DFT results

willemite-II Si$_{3}$N$_{4}$ | vdW-DF-cx | volume 9.8 Å³ per atom [experimental value: Si3N4 (P63/m): volume 10.40 Å³/atom (295 K, diffraction)]
Ta$_{2}$Mo$_{2}$S$_{5}$Se$_{3}$ in Pm, No. 6 | PBE+D3(BJ) | volume 19.0 Å³ per atom
SnBiSbTe$_{4}$ in R3m, No. 160 | rev-vdW-DF2 | volume 33.4 Å³ per atom
SnGeSi$_{4}$ in P3m1, No. 156 | DFT-r2SCAN | volume 22.8 Å³ per atom
Sr2ZrTiO6 in Fm-3m | DFT-PBE | volume 13.4 Å³ per atom
AlGaAsSb in Pm, No. 6 | PET-OMat-S (machine-learned potential) | volume 26.9 Å³ per atom
tantalum oxide (Ta$_{2}$O$_{5}$) in Pbam, No. 55 | DFT-PBE | volume 18.0 Å³ per atom [experimental value: Ta2O5 (Pmmm): volume 12.73 Å³/atom (diffraction)]
Fe-Co-Pt-Ni compound Fe$_{2}$CoPt$_{3}$Ni$_{2}$ in Fmm2, No. 42 | DFT-PBEsol | volume 12.6 Å³ per atom
Mg$_{2}$Si$_{2}$As$_{3}$P in C2, No. 5 | PET-OMat-S (machine-learned potential) | volume 23.3 Å³ per atom
LiSrSbS$_{3}$ in P2$_{1}$/c, No. 14 | DFT-PBE | volume 25.0 Å³ per atom [experimental value: volume 24.18 Å³/atom (296 K, diffraction)]
BaSrH3NO6 in P-6 | DFT-PBEsol | volume 11.9 Å³ per atom
sodium gallium selenide (NaGaSe$_{2}$) in I4/mcm, No. 140 | PET-MAD-S 1.6 (machine-learned potential) | volume 23.1 Å³ per atom